DFT results

PET-OMAD-S (machine-learned potential) gives PbF2 (No. 225) an average volume per atom of 17.1 A^3/atom. When it is measured, the volume is 18.02 Å³/atom (diffraction).
GFN1-xTB (tight binding) predicts that GeSi5 (C2/m) has an average volume per atom of 22.4 A^3/atom.
r²SCAN gives BaSrZr2O6 (No. 25) an average volume per atom of 14.6 A^3/atom.
GGA-PBEsol gives ScCu3Al2O6 (No. 12) an average volume per atom of 10.7 A^3/atom.